Simulation summary

DFT (PBEsol) gives In3Sr (R-3m, No. 166) (remark: without LO-TO splitting) a highest phonon wavenumber at q = 0 (without LO–TO splitting) of 141 cm^-1.

PET-MAD-S 1.6 (machine-learned potential) predicts that Ag3AuLa2Si4 (C222, No. 21) (at 3 GPa) (remark: without LO-TO splitting) has a highest phonon wavenumber at q = 0 (without LO–TO splitting) of 428 cm^-1.

r2SCAN meta-GGA predicts that Se3SnZn (R-3, No. 148) (remark: without LO-TO splitting) has a highest phonon wavenumber at q = 0 (without LO–TO splitting) of 244 cm^-1.

DFT (PBEsol) gives Ge2BiSbSe5 (Cm) (remark: without LO-TO splitting) a highest phonon wavenumber at q = 0 (without LO–TO splitting) of 185 cm^-1.

r2SCAN meta-GGA predicts that AgRu7 (P4/mmm) (remark: without LO-TO splitting) has a highest phonon wavenumber at q = 0 (without LO–TO splitting) of 240 cm^-1.

SevenNet-l3i5 (machine-learned potential) predicts that RhAg3Zn4 (P4/mmm) (remark: without LO-TO splitting) has a highest phonon wavenumber at q = 0 (without LO–TO splitting) of 192 cm^-1.

SevenNet-0 (machine-learned potential) gives Pb4SSe2Te (P2/m, No. 10) (remark: without LO-TO splitting) a highest phonon wavenumber at q = 0 (without LO–TO splitting) of 151 cm^-1.

r2SCAN meta-GGA gives TiTa3Si2 (Fmm2) (+1.5% biaxial strain in the (001) plane) (remark: without LO-TO splitting) a highest phonon wavenumber at q = 0 (without LO–TO splitting) of 417 cm^-1.

DFT (PBEsol) gives inverse Heusler Mn2RuSn (F-43m, No. 216) (-1% biaxial strain in the (111) plane) (remark: doubtful; without LO-TO splitting) a highest phonon wavenumber at q = 0 (without LO–TO splitting) of 255 cm^-1.

DFT (PBEsol) predicts that Cu2GeLa2Sn (P-6m2, No. 187) (remark: without LO-TO splitting) has a highest phonon wavenumber at q = 0 (without LO–TO splitting) of 215 cm^-1.

DFT-LDA gives MgSiO3 (R32) (remark: without LO-TO splitting) a highest phonon wavenumber at q = 0 (without LO–TO splitting) of 833 cm^-1. Experimentally, MgSiO3 (R-3) has a highest zone-centre phonon of 802 cm⁻¹ (powder, 293 K, Raman spectroscopy).

DFT (PBEsol) predicts that SnZrCl6 (R-3) (remark: without LO-TO splitting) has a highest phonon wavenumber at q = 0 (without LO–TO splitting) of 321 cm^-1.

r2SCAN meta-GGA predicts that Al2N6Sc3Y (P2/m, No. 10) (remark: without LO-TO splitting) has a highest phonon wavenumber at q = 0 (without LO–TO splitting) of 734 cm^-1.

HSE06 hybrid DFT gives Sc2Ru4BCSi2 (Amm2) (on the lattice of Sc2Co4BCSi2) (remark: without LO-TO splitting) a highest phonon wavenumber at q = 0 (without LO–TO splitting) of 766 cm^-1.

DFT-LDA gives chalcopyrite N2SnZn (I-42d, No. 122) (at 2.5 GPa) (remark: without LO-TO splitting) a highest phonon wavenumber at q = 0 (without LO–TO splitting) of 657 cm^-1.

DFT (PBEsol) predicts that CsGeI6Sb (P312, No. 149) (at 3 GPa) (remark: without LO-TO splitting) has a highest phonon wavenumber at q = 0 (without LO–TO splitting) of 179 cm^-1.